DFT results

We ran DFT (r2SCAN) on tetragonal Ba3In2O5Te (space group P4/mmm) and found that its volume per atom is 20 Å3/atom.
We ran DFT (r2SCAN) on monoclinic AgZn2O(BO3) (space group P21/c) and found that its volume per atom is 14 Å3/atom.
We ran r2SCANh on cubic Ag24(AsO4)(PO4)7 (space group I23) and found that its volume per atom is 14 Å3/atom.
We ran DFT (r2SCAN) on hexagonal Fe3GaGe2 (space group P6/mmm) and found that its volume per atom is 15 Å3/atom.
We ran r2SCAN+rVV10 on orthorhombic BiScO4 (space group Cmmm) and found that its volume per atom is 13 Å3/atom.
We ran r2SCAN+rVV10 on MgZr6O12 (space group R-3) and found that its volume per atom is 12 Å3/atom.
We ran HSE06+D3 on rhombohedral YW7S16 (space group R3m) and found that its volume per atom is 17 Å3/atom.
When orthorhombic BaMg2F6 (space group Pnma) is calculated with DFT (r2SCAN), the volume per atom is 14 Å3/atom.
We ran hybrid DFT (HSE06) on triclinic Ca7HgGe16O40 (space group P1) and found that its volume per atom is 11 Å3/atom.
We ran DFT (PBEsol) on hexagonal Sc3Al (space group P63/mmc) and found that its volume per atom is 21 Å3/atom.
We ran DFT (r2SCAN) on GdPt2Sn (space group P63/mmc) and found that its volume per atom is 20 Å3/atom. When it is measured, the volume is 20.15 Å³/atom (diffraction).
We ran DFT (r2SCAN) on orthorhombic MgSnN2 and found that its volume per atom is 14 Å3/atom.